compound & symmetry & case & theory & remark & result & expt. \\
\hline
InGaN2 & P-4m2 & +3% uniaxial strain along [001] & SevenNet-l3i5 (machine-learned potential) & - & lowest optical phonon at the zone centre (negative if imaginary) 142.7 cm⁻¹ & - \\
MoNiSi & F$\bar{4}$3m & - & GGA-PBEsol & - & net moment 0.4 μB/atom & - \\
YIn2Ga9N12 & P1 & - & GGA-PBE & - & mean electron mass 0.13 m_e & - \\
magnetite (Fe$_{3}$O$_{4}$) & Fd$\bar{3}$m & +2% axial strain in the [001] direction & GGA-PBEsol & - & net moment 0.6 μB/atom & unstrained Fe3O4 (inverse spinel, Fd-3m): saturation moment per atom 0.57 μB \\
B$_{3}$N$_{2}$P & Imm2 & +3% shear deformation between [001] and [100] & GFN1-xTB (tight binding) & - & energy relative to the unstrained cell 5.736 meV/atom; shear stress 7.862 GPa & - \\
cubic SrZrO$_{3}$ & - & under an applied pressure of 5 GPa & DFT-LDA & - & volume 13 Å³/atom & SrZrO3 (Pnma) at ambient pressure: volume 13.79 Å³/atom (diffraction) \\
Ta$_{4}$WN$_{5}$ & P$\bar{6}$m2 & - & r²SCAN & - & density 15.17 g/cm³; mean distance to the nearest neighbour 2.215 Å; lattice constant a 2.932 Å; lattice constant c 14.38 Å; mean distance from the W site to its 6 nearest neighbours 2.197 Å & - \\
ScAlO$_{3}$ & R3c & biaxially strained by +2% in the (0001) plane & MACE-MPA-0 (machine-learned potential) & - & energy relative to the unstrained cell 11.19 meV/atom; mean in-plane stress, positive in tension 8.769 GPa & - \\
Ba2ScTaO6 & Fm-3m & - & DFT-LDA & - & energy of formation -3.6 eV/atom & - \\
CsAuC$_{2}$N$_{2}$ & R$\bar{3}$ & - & DFT-LDA & doubtful: it includes the strain energy of another functional's geometry & energy of formation 0.0 eV/atom & - \\
Ga$_{2}$S$_{2}$Te & I4$_{1}$md & biaxially strained by +1.2% in the (001) plane & r²SCAN+D3(BJ) & doubtful & hole mass (harmonic mean over directions) 1.787 m_e & - \\
Ba$_{2}$ZrSnO$_{6}$ & Fm$\bar{3}$m & +2.4% shear deformation between [001] and [110] & HSE06@PBE & - & calculated smallest direct gap 6.064 eV & unstrained BaZr0.5Sn0.5O3 (alloy, Pm-3m): band gap 4.2 eV (UV-vis diffuse reflectance at room temperature) \\
HfWTi$_{2}$O$_{8}$ & Cm & +4.5% strain along [010], no Poisson relaxation & r²SCAN & - & density of states within about 0.4 eV of the Fermi level 0.309 states/eV per atom; energy relative to the unstrained cell 27.37 meV/atom; uniaxial stress, positive in tension 14.27 GPa & - \\
Rb$_{4}$TiPtH$_{12}$ & P$\bar{3}$m1 & - & GGA-PBEsol & - & energy of formation -0.2 eV/atom & - \\
YGaN$_{2}$ & P3m1 & - & DFT-LDA & - & calculated band gap 1.0 eV & - \\
WTaO$_{4}$ & P$\bar{4}$2$_{1}$m & - & r²SCAN & - & density of states within about 0.4 eV of the Fermi level 0.336 states/eV per atom & - \\
Ca$_{3}$Cd$_{8}$ & Im$\bar{3}$m & - & MACE-MPA-0 (machine-learned potential) & - & energy of formation -0.2 eV/atom & - \\
InGaZnO$_{4}$ & R3m & +2.4% (0001) biaxial strain, out-of-plane dimension fixed & SevenNet-l3i5 (machine-learned potential) & - & energy relative to the unstrained cell 14.25 meV/atom; mean in-plane stress, positive in tension 7.357 GPa & - \\
PbVO$_{3}$ & P4mm & FM spin arrangement & WC & - & net moment 0.2 μB/atom & - \\
In$_{4}$Ga$_{2}$As$_{3}$Sb$_{3}$ & C2 & - & GGA-PBE & doubtful: it includes the strain energy of another functional's geometry & energy of formation -0.2 eV/atom & - \\
ordered Hf$_{0.5}$Ti$_{0.5}$Ge & P2$_{1}$/m & - & DFT-LDA & doubtful & density of states within about 0.2 eV of the Fermi level 0.271 states/eV per atom & - \\
CdSn$_{2}$O$_{5}$ & Cmcm & biaxially strained by -4.5% in the (001) plane & GGA-PBE & - & longest distance from Cd to its first shell of neighbours 2.546 Å; strain normal to the (001) plane 4.580 % & - \\
Ga$_{2}$InN$_{3}$ & P3m1 & - & HSE & - & calculated smallest direct gap 1.591 eV & - \\
Sb2TiAlO6 & Pmm2 & - & rev-vdW-DF2 & - & density of states within about 0.2 eV of the Fermi level 0.195 states/eV per atom; spin polarisation near the Fermi level 57.10 %; largest spin moment on one atom 0.534 μB & - \\
Rb2V8O17 & C2/m & - & r²SCAN & - & net moment 0.3 μB/atom & - \\
KBaI$_{3}$ & P4/mbm & - & PET-OMat-S (machine-learned potential) & - & volume 56 Å³/atom & - \\
WS$_{2}$ & P6$_{3}$/mmc & -0.75% axial strain in the [1$\bar{1}$00] direction & GLLB-SC & - & hole mass (harmonic mean over directions) 0.658 m_e & WS2 (single layer, P63/mmc): hole mass 0.39 m_e (monolayer, film, 300 K, parabolic fit of ARPES bands) \\
Ge$_{2}$Si & P3m1 & - & GGA-PBE & - & lattice constant a 3.987 Å; lattice constant c 19.75 Å; density 4.235 g/cm³; mean distance to the nearest neighbour 2.444 Å & - \\
ZrPt & Pm-3m & - & r²SCAN & doubtful & mean Fermi velocity 5.912 10⁵ m/s & - \\
KAu$_{2}$BN$_{2}$ & I4/mmm & - & r²SCAN & - & energy of formation 0.3 eV/atom & - \\
AlSc$_{3}$O$_{6}$ & Cm & - & MACE-MPA-0 (machine-learned potential) & - & energy of formation -3.5 eV/atom & - \\
InAlO$_{3}$ & Pm$\bar{3}$m & - & r²SCAN & - & bulk modulus 206 GPa & - \\